Compound	Symmetry	Functional	Volume [Å³/atom]	experimental value
tetragonal La₂Pt₄Zn₃Ge	P-4m2, no. 115	r2SCAN meta-GGA	19.4	-
hexagonal TlScTe₂	P6₃/mmc, no. 194	r²SCAN+rVV10	31.1	-
cubic RhIrCuGa	F-43m, no. 216	r2SCAN meta-GGA	13.2	-
orthorhombic BiCuS₃	Pnma, no. 62	r2SCAN meta-GGA	22.7	-
tetragonal CsRb₂I₂Br	I4/mmm, no. 139	r²SCAN+rVV10	48.1	-
rhombohedral CuZnF₆	R-3, no. 148	r2SCAN meta-GGA	11.6	-
Y2TiNi3Ge4	P-4m2	r2SCAN meta-GGA	16.6	-
tetragonal Cs₂OsBr₂Cl₄	I4/mmm, no. 139	r²SCAN+rVV10	30.3	-
hexagonal Zr₆WTe₂	P-62m, no. 189	r2SCAN meta-GGA	22.1	-
hexagonal CeNiBiH₂	P6₃/mmc, no. 194	r2SCAN meta-GGA	15.1	-
orthorhombic LaPd₂In	Pmma, no. 51	r2SCAN meta-GGA	22.2	LaPd2In (P63/mmc): volume 21.84 Å³/atom (293 K, diffraction)
hexagonal Y₃ZrBi₅	P6₃/mcm, no. 193	r²SCAN+rVV10	27.8	-
tetragonal LaPtAsO	P4/nmm, no. 129	r2SCAN meta-GGA	18.8	-
monoclinic PdRh₂Te₄	C2/m, no. 12	r2SCAN meta-GGA	23.0	-
triclinic RbInI₃	P-1, no. 2	r²SCAN+rVV10	45.7	-
RaMgPb	P4/nmm	r2SCAN meta-GGA	36.2	-